## Zr₃PbC (zirconium lead carbide) [Cmcm]
HSE results
remark: doubtful: it includes the strain energy of another functional's geometry
formation energy from the elements: -0.71 eV per atom

## KCuC₂ (potassium copper carbide) [P4/mmm]
GGA-PBEsol results
remark: without LO-TO splitting
maximum zone-center phonon frequency (no LO-TO splitting): 1962 cm-1
expt.: KCuC2 (P42/mmc): highest zone-centre phonon = 1959 cm⁻¹ (powder, Raman)

## C₈H₄Sb₂ [P2₁/c]
rVV10 results
calculated band gap: 0.65 eV

## Ge₇S₂Se₂Te₃ [R3̄m]
MACE-MPA-0 (machine-learned potential) results
softest optical mode frequency at q = 0 (negative if unstable): -101.7 cm-1

## In2Ga2AsSb3 [P3m1]
PET-OMat-S (machine-learned potential) results
softest optical mode frequency at q = 0 (negative if unstable): 22.28 cm-1

## MgBe₂Zn₂S₅ (magnesium beryllium zinc sulfide) [R3m], (101̄0) in-plane biaxial strain of -1%
r²SCAN results
mean atomic volume: 17.9 Å3/atom

## CuBi₂S₄ (copper bismuth sulfide) [C2/m]
r²SCAN results
mean atomic volume: 22.7 Å3/atom

## CaSbO₃ [C2/m]
LDA results
mean atomic volume: 13.4 Å3/atom

## VSn₂SSe₅ [P3m1], lattice fixed to that of TaSn₂SSe₅
r²SCAN+D3(BJ) results
calculated band gap: 0.00 eV

## BaSrPb2Te4 [P2/m]
GGA-PBEsol results
vt (polycrystal): 1.779 km/s
Debye temperature (elastic): 178.0 K

## CsRb₂CoO₄ (cesium rubidium cobalt oxide) [I4̄m2]
HSE results
formation energy from the elements: -1.13 eV per atom

## La3TiSb5 [P63/mcm], -3% uniaxial strain along [11-20]
GGA-PBEsol results
uniaxial stress (tension positive): -3.226 GPa

## TiAl3-type VPt₃, +1.5% (100) biaxial strain, out-of-plane dimension fixed
PBEsol+DMFT results
calculated band gap: 0.00 eV

## Mg₂HgCdTe₄ (magnesium mercury cadmium telluride) [P3m1], lattice fixed to that of Mg₂HgZnTe₄
GGA-PBEsol results
50th-percentile optical transition energy: 4.216 eV

## FeCoSi (iron cobalt silicide) [P6₃/mmc]
r²SCAN results
remark: doubtful; without LO-TO splitting
maximum zone-center phonon frequency (no LO-TO splitting): 403 cm-1

## BaPt₂B₂ (barium platinum boride) [I4/mmm]
HSEsol results
calculated band gap: 0.00 eV

## intermetallic BaBi₂ [C2/m]
BEEF-vdW results
energy per atom referenced to the P21/m structure: 65.56 meV/atom

## Na₃LiAl₄C₄ (sodium lithium aluminum carbide) [P6̄m2]
MS2 results
formation energy from the elements: 0.18 eV per atom

## CsCl-type lanthanum antimonide [Pm3̄m]
HSE12 results
density of states within about 0.2 eV of the Fermi energy: 0.311 states/eV per atom
Fermi velocity averaged over the Fermi surface: 5.140 10⁵ m/s

## C40 vanadium disilicide, uniaxially strained by -2% along [0001]
PET-OMat-S (machine-learned potential) results
mean atomic volume: 12.7 Å3/atom
expt.: unstrained VSi2 (P6422): volume = 12.82 Å³/atom (diffraction)

## CdBi₂S₄ (cadmium bismuth sulfide) [R3̄m]
PET-MAD-S 1.6+D3(BJ) (machine-learned potential) results
bulk elastic modulus: 43 GPa

## intermetallic SrLi₂Ni [Cmcm], lattice fixed to that of SrLi₂Pd
r²SCAN results
mean nearest-neighbour (NN) spacing: 2.785 angstrom
mean bond length between the Ni site and its 6 nearest neighbours: 2.683 angstrom

## intermetallic Ca₃LaRh₄Sn₈ [Cm]
HISS results
density of states within about 0.4 eV of the Fermi energy: 0.277 states/eV per atom

## Zn₃Hg₃Se₅Te [C2/m]
GGA-PBEsol results
density of states within about 0.4 eV of the Fermi energy: 0.326 states/eV per atom

## intermetallic FeCu [P4/mmm]
EAM (force field) results
C44: 68.49 GPa
Hill-averaged Poisson ratio: 0.372
isotropic aggregate VP: 4.505 km/s
vt (polycrystal): 2.031 km/s
Debye temperature (elastic): 298.0 K

## LuAlTa2N4O2 [Fmm2]
MACE-MPA-0+D3(BJ) (machine-learned potential) results
mean atomic volume: 12.1 Å3/atom

## intermetallic TaPt₆Pb [Amm2]
r²SCAN results
density of states within about 0.4 eV of the Fermi energy: 0.493 states/eV per atom

## MgSiB₄ [Immm]
HSE results
remark: doubtful: it includes the strain energy of another functional's geometry
E − E(P6/mmm ordering): -19.76 meV/atom

## W3AlN4 [Fmm2]
GGA-PBEsol results
mean atomic volume: 9.8 Å3/atom

## Sr₂TeCl₂ [R3̄m], lattice fixed to that of Sr₂TeBr₂
LDA results
calculated direct band gap: 2.821 eV

## B₂Al₆N₄Sb₃As [Cm]
HSE results
calculated band gap: 0.00 eV

## Ni₂Te (nickel telluride) [P6₃/mmc]
r²SCAN results
bulk elastic modulus: 124 GPa